Simulation summary

## orthorhombic tridymite (SiO<sub>2</sub>) (space group C222<sub>1</sub>, orthorhombic), (110) surface, thickness t = 4.4 Å
PBE results
remark: doubtful: it includes the strain energy of another functional's geometry
surface energy γ: 0.55 J m-2
lab value: SiO2 (phase not stated): mean surface energy 0.2577 J/m² (powder, filler surface in air, sum of dispersion and polar components, gravimetric wetting measurement)

## Al<sub>2</sub>O<sub>3</sub>(11-20) surface (space group R-3, rhombohedral), thickness t = 9.7 Å
HSE06@PBE results
ionization potential (IP): 8.71 eV

## In<sub>2</sub>GaN<sub>2</sub>As (space group C2, monoclinic), O-on-N substitution (O<sub>N</sub>) (next to 2 Ga and 2 In), site fraction 1/10
SevenNet-0 (machine-learned potential) results
substitution energy: -2.76 eV

## BiSbTe3 (space group C2/m), sheet, 1 layer
r²SCAN+rVV10 results
ionization potential (IP): 5.30 eV

## wurtzite BP
PBE results
remark: doubtful
orientationally averaged electronic relative permittivity ε<sub>r</sub>,∞: 9.099
lab value: BP (zinc-blende, F-43m): electronic permittivity 8.2

## TaN, (11-20) film, ~7 Å thick
r2SCAN results
work function φ: 4.57 eV

## Mg<sub>8</sub>S<sub>3</sub>Se<sub>5</sub> (space group R3m, rhombohedral), As-on-S substitution (As<sub>S</sub>) (site 3 of 3), x_As = 11.1%
r²SCAN+D4 results
calculated maximum gap around the Fermi energy: 2.006 eV
calculated ε(lowest unoccupied) − ε(highest occupied): 0.870 eV

## W4S7Te (space group P3m1), Br substituting for S (site 2 of 7), 1 in 21
LDA results
remark: doubtful: it includes the strain energy of another functional's geometry
substitution energy: 1.85 eV

## In<sub>2</sub>Sc<sub>3</sub>GaN<sub>6</sub> (space group Cm, monoclinic)
PBEsol results
average bond length from Ga to its 4 closest atoms: 2.002 Å
average bond length from Sc to its 4 closest atoms: 2.096 Å

## InGaSSe (space group Cm, monoclinic)
PBEsol+D3(BJ) results
direction-averaged hole mass m<sub>h</sub> (harmonic mean): 0.218 m_e

## Ba<sub>3</sub>SrBi<sub>2</sub> (space group Immm, orthorhombic)
PET-OMAD-S (machine-learned potential) results
bulk modulus: 23 GPa

## wurtzite ZnTe (space group P63mc), (11-20) surface, 6.4 Å film
PBEsol results
calculated smallest direct gap: 2.266 eV
lab value: ZnTe (P63mc): optical gap 3.13 eV (nanostructure, 1.5 nm, (11-20) face, UV-Vis absorption)

## RhCuAl<sub>2</sub> (space group P4/mmm, tetragonal)
r2SCAN results
electronic density of states near the Fermi level (within about 0.4 eV): 0.301 states/eV per atom

## Zr<sub>2</sub>CO (space group P4/mmm, tetragonal), neutral native O interstitial (O<sub>i</sub>), periodic cell with 32 atoms
r2SCAN results
max. displacement of host atoms: 0.468 Å

## MgSn<sub>3</sub>O<sub>4</sub> (space group Cm, monoclinic), sheet, 1L
PBE+D3 results
remark: doubtful: it includes the strain energy of another functional's geometry
enthalpy of formation: -1.43 eV atom⁻¹

## AuCuSb<sub>2</sub>(10-10) surface (space group P-3m1, trigonal), thickness t = 15.1 Å
PBE results
work function φ: 4.35 eV